DFT results

Calculations on RuFeRb2O6 (R3m, No. 160) with TPSS (remark: doubtful: it includes the strain energy of another functional's geometry) yield a formation energy of -1.21 eV per atom.

With r²SCAN+D3(BJ), we obtain for He (Pm-3n) (remark: doubtful: two programs disagree under rVV10; without LO-TO splitting) a highest zone-center phonon of 38 cm⁻¹.

Calculations on ordered Sn0.4Si0.5Ge0.1 (Imm2, No. 44) with HSE06 hybrid DFT yield a calculated band gap of 0.32 eV.

Calculations on lead telluride (P6_3/mmc, No. 194) ([11-20] axis strained uniaxially by -1.6%) with SevenNet-l3i5 (machine-learned potential) yield a lowest optical phonon at the zone centre (negative if imaginary) of 18.99 cm⁻¹.

Calculations on Co4NiNb (F-43m, No. 216) with r2SCAN meta-GGA (remark: without LO-TO splitting) yield a highest zone-center phonon of 390 cm⁻¹.

Calculations on Pb7Sn3 (C2/m) (+2% biaxial strain in the (001) plane) with HSE06 hybrid DFT yield a calculated band gap of 0.00 eV.

With GGA-PBEsol, we obtain for Zr6C (P-31m, No. 162) an elastic Debye temperature of 330.4 K.

Calculations on Ni2BaAs2 (P-3m1, No. 164) with GGA-PBEsol (remark: without LO-TO splitting) yield a highest zone-center phonon of 287 cm⁻¹. When Ni2BaAs2 (tetragonal ThCr2Si2-type, I4/mmm) is measured, the highest zone-centre phonon is 235.2 cm⁻¹ (single crystal, 300 K, polarised Raman scattering).

Calculations on Cd2BeSSe2 (P3m1, No. 156) with DFT-LDA yield a formation energy of -0.41 eV per atom.

Calculations on RuNi3Al4 (Im-3m) with HSE06 hybrid DFT yield a bulk modulus of 187 GPa.

Calculations on ordered Ga0.6Al0.4As0.4Sb0.6 (R3m, No. 160) with HSE06 hybrid DFT yield a calculated smallest direct gap of 0.887 eV.

With HSE06 hybrid DFT, we obtain for silver phosphate (P-3m1, No. 164) ([11-20] axis strained uniaxially by +1%) a volume of 14.5 Å³ per atom. As measured, unstrained Ag3PO4 (P-43n) has a volume of 13.68 Å³/atom (diffraction).

With DFT-LDA, we obtain for PbSr2 (Fm-3m, No. 225) an elastic constant C44 of 13.91 GPa, a Poisson's ratio (Hill average) of 0.257, a longitudinal speed of sound in a polycrystal of 3.087 km/s, a transverse speed of sound in a polycrystal of 1.765 km/s and an elastic Debye temperature of 170.0 K.

Calculations on RbCaSbI6 (P312) with r2SCAN meta-GGA (remark: without LO-TO splitting) yield a highest zone-center phonon of 185 cm⁻¹.

Calculations on LaGa2 (P6/mmm) with r2SCAN meta-GGA yield a formation energy of -0.82 eV per atom. As measured, it has a formation enthalpy of -207 kJ/mol (298.15 K, liquid gallium solution calorimetry).

With r2SCAN meta-GGA, we obtain for NaBC (P6_3/mmc, No. 194) (under biaxial strain of -3% in the (0001) plane) a volume of 8.9 Å³ per atom.